rhombohedral Cu3S8 in R-3, no. 148 | r²SCAN+rVV10 | total magnetic moment per atom 0.00 μB per atom
hexagonal Cs3OI in P63/mmc, no. 194 | r²SCAN+rVV10 | crystal density 4.62 g cm⁻³ | E_compound − E_competing phases -63 meV atom⁻¹ | cohesive energy 2.83 eV atom⁻¹
tetragonal BeFe4B in P4/mcc, no. 124 | r2SCAN | crystal density 6.92 g cm⁻³ | E_compound − E_competing phases 13 meV atom⁻¹ | cohesive energy 4.94 eV atom⁻¹ | total density of states (TDOS) at EF 0.47 per eV per atom
monoclinic ReVBr2Cl4 in C2, no. 5 | r²SCAN+U+rVV10 | crystal density 4.55 g cm⁻³ | E_compound − E_competing phases 29 meV atom⁻¹
rhombohedral ScAgSe2 in R3m, no. 160 | r²SCAN+D4 | V/N 23.5 A^3/atom
monoclinic AgMgLiC4 in P2/c, no. 13 | r2SCAN | total magnetic moment per atom 0.00 μB per atom
hexagonal CoKN in P63/mmc, no. 194 | r2SCAN | E_f 0.06 eV atom⁻¹
rhombohedral ZnHf4C2N in R-3m, no. 166 | r2SCAN | crystal density 12.18 g cm⁻³ | E_compound − E_competing phases 24 meV atom⁻¹ | cohesive energy 6.98 eV atom⁻¹ | total density of states (TDOS) at EF 0.23 per eV per atom
hexagonal SnNi5La in P63/mmc, no. 194 | r2SCAN | E_f -0.28 eV atom⁻¹
tetragonal MoBeO4 in I-4, no. 82 | r2SCAN | V/N 19.2 A^3/atom
rhombohedral ZnCuNaF6 in R-3, no. 148 | r2SCAN | crystal density 4.12 g cm⁻³ | E_compound − E_competing phases 11 meV atom⁻¹ | cohesive energy 3.59 eV atom⁻¹
antiperovskite Sr3SbN in Pm-3m, no. 221, temperature: 300, carriers: holes, doping: 19 | r²SCAN's bands with HSE06's correction to the gap (with spin-orbit coupling) | calculated Eg^SOC 0.92 eV [experimental value: band gap 1.15 eV (powder, diffuse reflectance)]
cubic CaBa2TeO6 in Fm-3m, no. 225 | HSEsol | calculated smallest valence-to-conduction band separation at the same k-point 5.55 eV | crystal density 6.21 g cm⁻³ | E_compound − E_competing phases -97 meV atom⁻¹ [experimental value: density 6.04 g/cm³ (perovskite-type, X-ray density)]
rhombohedral Pd2Eu3 in R-3, no. 148 | r2SCAN | E_f -0.63 eV atom⁻¹
Cr3MnB2 in F222 | r2SCAN | modulus of rigidity 190 GPa | Young's modulus 450 GPa
LiPO2F2 in Pnma | PBE0 | calculated smallest valence-to-conduction band separation at the same k-point 8.52 eV | crystal density 2.48 g cm⁻³ | E_compound − E_competing phases 29 meV atom⁻¹
monoclinic Fe2SrO4 in P21/m, no. 11 | r²SCAN+U | V/N 12.1 A^3/atom [experimental value: Fe2SrO4 (P21/c): volume 14.32 Å³/atom (diffraction)]
ThTcB4 in Cmmm | r2SCAN | K0 235 GPa
tetragonal AuMnKCl6 in I-4, no. 82 | r²SCAN+U | crystal density 3.25 g cm⁻³
rhombohedral TiK2TeO6 in R3, no. 146 | PBE | crystal density 3.78 g cm⁻³ | E_compound − E_competing phases -10 meV atom⁻¹ | cohesive energy 4.73 eV atom⁻¹
B2 CoGa in Pm-3m, no spin | r2SCAN | V/N 11.5 A^3/atom [experimental value: CoGa (Pm-3m): volume 11.98 Å³/atom (diffraction)]
tetragonal Ga4Zr in I4/mmm, no. 139 | PBE | K0 85 GPa
zinc-blende CdTe in F-43m | HSE06+D3 | total magnetic moment per atom 0.00 μB per atom
orthorhombic GaCa2Li in Pmma, no. 51 | r2SCAN | crystal density 2.23 g cm⁻³ | cohesive energy 2.38 eV atom⁻¹ | total density of states (TDOS) at EF 0.674 per eV per atom